Simulation summary

alpha-VSr2O4 (I4/mmm)
functional: PBEsol+SOC
N(E) within ~0.2 eV of E_F: 0.323 states/eV per atom
maximum local spin moment: 0.731 μ_B
largest single-atom μ_orb (magnitude): 0.025 μ_B

TiGeO4 (I-4m2), -1% biaxial strain in the (001) plane
functional: PET-OMAD-S (machine-learned potential)
total energy per atom referenced to zero strain: 2.024 meV/atom
avg. in-plane stress (+ = tension): -2.952 GPa

Th4N4BrF3 (I4mm)
functional: PET-MAD-S 1.6 (machine-learned potential)
volume: 17.7 A^3/atom

wurtzite CdSe (P6_3mc), sheared by +2.25% between the [1-100] and [0001] axes
functional: DFT-PBEsol
remark: doubtful
phonon thermal conductivity perpendicular to the c-axis at room temperature: 6.977 W/mK
observed: unstrained CdSe (hexagonal, point group 6mm, P63mc): thermal conductivity = 6.2 W/(m K) (single crystal, in the basal plane, 293 K)

Cu3Sr (R-3m)
functional: r²SCAN+SOC
formation energy per atom: -0.06 eV per atom

ZnLiNaTe2 (P3m1)
functional: DFT-PBEsol
remark: doubtful
total (electronic + ionic) dielectric constant: 12.2

ScRbO2 (P6_3/mmc)
functional: AM05
⟨ε_∞⟩: 4.091
orientationally averaged refractive index in the long-wavelength limit: 2.023
linear birefringence (e-ray index minus o-ray index): -0.128

rhombohedral Sb2Te3 (R-3m), +2.4% shear strain between [1-100] and [11-20]
functional: HSE06+D3(BJ)
remark: doubtful: the gap is so narrow that the bands may be crossed or inverted
calculated lowest direct bandgap: 0.031 eV

PtFe (Fddd)
functional: DFT (LDA)
calculated bandgap: 0.00 eV
observed: PtFe (P4/mmm): band gap = 0 eV (metallic, no gap)

Rh3PtAl4 (Pmmm), at 6 GPa
functional: hybrid DFT (HSE06)
remark: without LO-TO splitting
top zone-centre optical mode: 353 cm^-1

GaCo3Mg2 (R-3m), (0001)-plane biaxial strain: -2%
functional: hybrid DFT (HSE06)
N(E) within ~0.2 eV of E_F: 0.200 states/eV per atom
spin polarisation of the electronic states near the Fermi level: 28.01 %
maximum local spin moment: 2.013 μ_B

tetragonal SiS2 (I-42d), (001)-plane biaxial strain: +0.8%
functional: DFT-PBEsol
wavenumber of the lowest-lying optical phonon at the Brillouin zone centre (negative if imaginary): 114.3 cm^-1
orientation-averaged phonon thermal conductivity at room temperature: 10.87 W/mK
phonon thermal conductivity perpendicular to the c-axis at room temperature: 10.05 W/mK
lattice thermal conductivity parallel to c (300 K): 12.52 W/mK
direction-averaged lattice contribution to the thermal conductivity at room temperature with every element isotopically pure: 11.04 W/mK

Y3PtZn3Si2 (P-62m)
functional: SCAN+rVV10
remark: doubtful: it includes the strain energy of another functional's geometry
formation energy per atom: -0.87 eV per atom

Zr2CN (I4_1/amd), keeping the Ti2CN lattice
functional: DFT-PBEsol
resistivity ρ at 300 K: 6.2 uOhm cm

Ga3BP4 (Pmm2)
functional: DFT (r2SCAN)
remark: doubtful
CBM effective mass: 0.39 m0

full-Heusler Fe2MnSi, (110)-plane biaxial strain: -0.8%
functional: PBEsol+SOC
N(E) within ~0.2 eV of E_F: 0.993 states/eV per atom
maximum local spin moment: 2.403 μ_B
largest single-atom μ_orb (magnitude): 0.014 μ_B

HfMoSi2C4 (P3m1)
functional: SevenNet-0 (machine-learned potential)
formation energy per atom: -0.08 eV per atom

In5AsSb4 (R3m)
functional: hybrid DFT (HSE06)
N(E) within ~0.2 eV of E_F: 0.026 states/eV per atom

Te (Fmmm)
functional: BEEF-vdW
N(E) within ~0.4 eV of E_F: 0.726 states/eV per atom

RhNb (P4/mmm), (100)-plane biaxial strain: -0.8%
functional: BEEF-vdW
volume: 15.9 A^3/atom
observed: unstrained RhNb (P4/mmm): volume = 15.38 Å³/atom (diffraction)

TiVSiC3 (P3m1)
functional: PBEsol+DMFT
largest long-lived d-shell local moment in the paramagnetic state: 0.117 μ_B
max. d-shell μ_inst: 1.658 μ_B
quasiparticle mass enhancement: 1.110

In2S3 (R-3c), +0.5% biaxial strain in the (10-10) plane
functional: DFT-PBEsol
calculated bandgap: 0.40 eV
observed: unstrained In2S3 (β, I41/amd): band gap = 2.1 eV (indirect)

Sn2HgMgP4 (I-4)
functional: HSEsol
calculated bandgap: 1.36 eV

Sn4SSeTe2 (R3m), on the lattice of Pb4SSeTe2
functional: BLYP
calculated bandgap: 0.63 eV